Simulation summary

DFT-PBEsol predicts that CuCN2 (No. 194) has a volume of 9.9 Å³/atom. In the lab, CuCN2 (Cmcm) shows a volume of 10.86 Å³/atom (diffraction).
DFT-HSE06 predicts that HfMgTi2As2 (I4mm) has a calculated band gap of 0.00 eV.
DFT (LDA) gives MgCdPbHgSe4 (No. 82) (at 1.5 GPa) a calculated smallest direct gap of 1.555 eV.
DFT-PBEsol predicts that CsNa2PO4 (No. 121) has a density of 3.657 g/cm³, a mean distance to the nearest neighbour of 1.936 Å, a lattice constant a of 5.734 Å, a lattice constant c of 7.565 Å and a mean distance from the P site to its 4 nearest neighbours of 1.562 Å.